CaAl2S4 (Cccm) by DD-RSH-CAM -> computed band-gap energy 5.7 eV; vs measured: CaAl2S4 (Fddd): band gap = 4.83 eV (single crystal, 13 K, optical absorption)
triclinic ordered YClI$_{1.5}$Br$_{0.5}$ (P1) by rVV10 -> computed band-gap energy 2.7 eV
ZnAl2GeN4 (I-42m) by PBEsol -> computed band-gap energy 2.8 eV
hexagonal Mo$_{4}$MgGeC$_{2}$ (P$\bar{6}$m2) by PBEsol -> computed band-gap energy 0.0 eV
cubic MoNi$_{3}$ (Pm$\bar{3}$n) by PBEsol+DMFT -> computed band-gap energy 0.0 eV
tetragonal RaAuSF (P4/nmm) by HISS -> computed band-gap energy 1.6 eV
tetragonal ordered Cd$_{0.4}$Zn$_{0.6}$Te (I$\bar{4}$m2) by HSE06 -> computed band-gap energy 1.8 eV; vs measured: Cd0.4Zn0.6Te (alloy, zincblende, F-43m): optical gap = 1.7 eV (film, direct, thermally evaporated, annealed at 400 C in Ar, UV-VIS-NIR spectroscopy)
CaO by TPSS -> computed band-gap energy 3.8 eV; vs measured: band gap = 6.9 eV (rocksalt)